Computed values

PBEsol predicts that tetragonal TaNbRu2 (P4/mmm) (+1.5% biaxial strain in the (100) plane) has a cell length c of 6.932 angstrom, a crystallographic density D_x of 12.46 g cm⁻³, an average nearest-neighbour interatomic distance of 2.714 angstrom, a minimum first-shell distance around Nb of 2.837 angstrom, a longest Nb–neighbour distance in the first coordination sphere of 3.065 angstrom and an out-of-plane strain ε_⊥ for the (100) orientation of -1.188 %.
PBEsol predicts that Gd2AuSn4 (P-4m2) (+2.4% uniaxial strain along [100]) has a cell length c of 8.945 angstrom, a crystallographic density D_x of 9.124 g cm⁻³, an average nearest-neighbour interatomic distance of 2.953 angstrom, a minimum first-shell distance around Gd of 2.966 angstrom, a longest Gd–neighbour distance in the first coordination sphere of 3.697 angstrom and an average Poisson strain of -0.899 %.
PBEsol predicts that tetragonal LuIn2Ga (P4/mmm) (+1.6% uniaxial strain along [100]) has a cell length c of 4.472 angstrom, a crystallographic density D_x of 9.130 g cm⁻³, an average nearest-neighbour interatomic distance of 3.106 angstrom, a minimum first-shell distance around In of 3.106 angstrom, a longest In–neighbour distance in the first coordination sphere of 3.151 angstrom and an average Poisson strain of -0.442 %.
PBEsol predicts that α-cristobalite SiO2 (remark: doubtful) has a cell length c of 7.036 angstrom. When it is measured, a = 4.97, c = 6.92 Å (α cristobalite).
PBEsol gives Sn3Se2Te (I4/mmm) (-2% biaxial strain in the (100) plane) a cell length c of 17.82 angstrom, a crystallographic density D_x of 6.503 g cm⁻³, an average nearest-neighbour interatomic distance of 2.927 angstrom, a minimum first-shell distance around Se of 2.898 angstrom, a longest Se–neighbour distance in the first coordination sphere of 3.036 angstrom and an out-of-plane strain ε_⊥ for the (100) orientation of 1.767 %.
PBEsol gives tetragonal TlAlSe2 (I4/mcm) (+0.75% biaxial strain in the (100) plane) a cell length c of 6.378 angstrom, a crystallographic density D_x of 6.340 g cm⁻³, an average nearest-neighbour interatomic distance of 2.618 angstrom, a minimum first-shell distance around Se of 2.427 angstrom, a longest Se–neighbour distance in the first coordination sphere of 2.427 angstrom and an out-of-plane strain ε_⊥ for the (100) orientation of -0.560 %. Experimentally, unstrained TlAlSe2 (I4/mcm) has a = 8.131, c = 6.325 Å.
PBE predicts that rhombohedral Sn2Si3Ge5 (R3m) (+1.5% uniaxial strain along [0001]) has a cell length c of 51.52 angstrom, a crystallographic density D_x of 4.495 g cm⁻³, an average nearest-neighbour interatomic distance of 2.488 angstrom, a minimum first-shell distance around Sn of 2.605 angstrom, a longest Sn–neighbour distance in the first coordination sphere of 2.708 angstrom and an average Poisson strain of -0.287 %.
PBE predicts that orthorhombic Pb2ZrTiO6 (Pmm2) (started as Pmm2) (remark: doubtful) has a cell length c of 4.453 angstrom.
PBE predicts that layered hexagonal AlN (P63/mmc) (-0.75% biaxial strain in the (10-10) plane) has a cell length c of 4.155 angstrom, a crystallographic density D_x of 3.446 g cm⁻³, an average nearest-neighbour interatomic distance of 1.912 angstrom, a minimum first-shell distance around N of 1.912 angstrom, a longest N–neighbour distance in the first coordination sphere of 2.078 angstrom and an out-of-plane strain ε_⊥ for the (10-10) orientation of 0.674 %. In experiments on unstrained AlN (hexagonal, P63mc), the density is 3.26 g/cm³ (theoretical).
PBEsol gives tetragonal Sr2ZrSnO6 (P4/m) (+1% biaxial strain in the (110) plane) a cell length c of 4.199 angstrom, a crystallographic density D_x of 5.812 g cm⁻³, an average nearest-neighbour interatomic distance of 2.181 angstrom, a minimum first-shell distance around Sn of 2.041 angstrom, a longest Sn–neighbour distance in the first coordination sphere of 2.099 angstrom and an out-of-plane strain ε_⊥ for the (110) orientation of -0.560 %.
PBEsol gives tetragonal Pb2GaNbO6 (P4/mmm) (+0.5% biaxial strain in the (100) plane) a cell length c of 7.976 angstrom, a crystallographic density D_x of 8.868 g cm⁻³, an average nearest-neighbour interatomic distance of 2.111 angstrom, a minimum first-shell distance around O of 1.972 angstrom, a longest O–neighbour distance in the first coordination sphere of 2.016 angstrom and an out-of-plane strain ε_⊥ for the (100) orientation of -0.343 %.
PBEsol predicts that hexagonal Lu2InGaO6 (P-6m2) (remark: doubtful) has a cell length c of 11.88 angstrom and an average distance from the Lu site to its 6 nearest neighbors of 2.252 angstrom.
PBEsol gives rhombohedral Hf3Zr2CN4 (R3m) (+1% biaxial strain in the (10-10) plane) a cell length c of 39.69 angstrom, a crystallographic density D_x of 11.01 g cm⁻³, an average nearest-neighbour interatomic distance of 2.257 angstrom, a minimum first-shell distance around Hf of 2.228 angstrom, a longest Hf–neighbour distance in the first coordination sphere of 2.317 angstrom and an out-of-plane strain ε_⊥ for the (10-10) orientation of -0.722 %.
PBEsol predicts that tetragonal RbAgCuBr4 (P4_2/mmc) (+1% biaxial strain in the (100) plane) has a cell length c of 9.543 angstrom, a crystallographic density D_x of 3.939 g cm⁻³, an average nearest-neighbour interatomic distance of 2.602 angstrom, a minimum first-shell distance around Br of 2.422 angstrom, a longest Br–neighbour distance in the first coordination sphere of 2.625 angstrom and an out-of-plane strain ε_⊥ for the (100) orientation of -0.701 %.
PBEsol gives ZrTi3Se8 (P-4m2) (-2% biaxial strain in the (100) plane) a cell length c of 10.10 angstrom, a crystallographic density D_x of 5.544 g cm⁻³, an average nearest-neighbour interatomic distance of 2.509 angstrom, a minimum first-shell distance around Ti of 2.493 angstrom, a longest Ti–neighbour distance in the first coordination sphere of 2.568 angstrom and an out-of-plane strain ε_⊥ for the (100) orientation of 0.451 %.
PBE predicts that trigonal LaFeO3 (P3m1) (remark: doubtful) has a cell length c of 6.068 angstrom.
PBEsol gives hexagonal Li2MgPb (P6_3/mmc) (-2.4% biaxial strain in the (10-10) plane) a cell length c of 8.435 angstrom, a crystallographic density D_x of 4.789 g cm⁻³, an average nearest-neighbour interatomic distance of 2.791 angstrom, a minimum first-shell distance around Pb of 2.779 angstrom, a longest Pb–neighbour distance in the first coordination sphere of 3.221 angstrom and an out-of-plane strain ε_⊥ for the (10-10) orientation of 1.042 %.
PBEsol gives rhombohedral Bi2ScFeO6 (R3) (+2% biaxial strain in the (11-20) plane) a cell length c of 14.35 angstrom, a crystallographic density D_x of 7.711 g cm⁻³, an average nearest-neighbour interatomic distance of 2.053 angstrom, a minimum first-shell distance around Sc of 2.037 angstrom, a longest Sc–neighbour distance in the first coordination sphere of 2.225 angstrom and an out-of-plane strain ε_⊥ for the (11-20) orientation of -1.650 %.
PBEsol gives tetragonal Co3Ni3Sb2 (P4mm) (+1% uniaxial strain along [100]) a cell length c of 7.289 angstrom, a crystallographic density D_x of 10.06 g cm⁻³, an average nearest-neighbour interatomic distance of 2.570 angstrom, a minimum first-shell distance around Co of 2.556 angstrom, a longest Co–neighbour distance in the first coordination sphere of 2.605 angstrom and an average Poisson strain of -0.317 %.